Computed values

Sc6ZrS8 (Fm-3m), neutral S vacancy (5-fold site), 30-atom cell
functional: HSE06 hybrid DFT
DOS near E_F (about ±0.4 eV): 0.383 states/eV per atom

Bi2 S2 Se1 (No. 71)
functional: DFT (PBEsol)
average volume per atom: 29 Å³ per atom

Ba1 Bi1 F1 S2 (No. 129), (100) slab, d_slab = 10.5 Å
functional: SevenNet-l3i5 (machine-learned potential)
surface energy per unit area: 0.4 J/m²

sigma-Ni2P2O7, (010) slab, d_slab = 9.8 Å
functional: BEEF-vdW
remark: not the ground state
calculated bandgap energy: 0.8 eV

L12 VPd3
functional: PET-OMat-S (machine-learned potential)
B_0: 173 GPa
measured: VPd3 (I4/mmm): bulk modulus 180.3 GPa (ultrasonic sound velocities at 10 MHz)

In4Ga4Se5Te3 (Pm)
functional: HSE06+D3(BJ)
calculated largest energy gap near the Fermi level: 1.160 eV
calculated energy of the lowest unoccupied state relative to the highest occupied state: 1.160 eV

Fe1 La1 Mn1 Si2 (No. 119)
functional: DFT (PBEsol)
average volume per atom: 16 Å³ per atom

Au1 Bi1 Cu5 Sn5 (No. 1), v_Sn^{×} defect (site 1 of 5), supercell size: 24 atoms
functional: DFT (PBEsol)
DOS near E_F (about ±0.4 eV): 0.377 states/eV per atom